Computed values

| crystal | symmetry | system | experiment | theory | result |
|---|---|---|---|---|---|
| LaYAl2O6 | I-42m | -2.4% uniaxial strain along [100] | - | LDA | mean electron mass 0.63 electron masses |
| zinc-blende InP | - | -0.75% uniaxial strain along [110] | unstrained InP (F-43m): volume = 25.03 Å³/atom (diffraction) | r²SCAN | volume 25.6 Å³ per atom |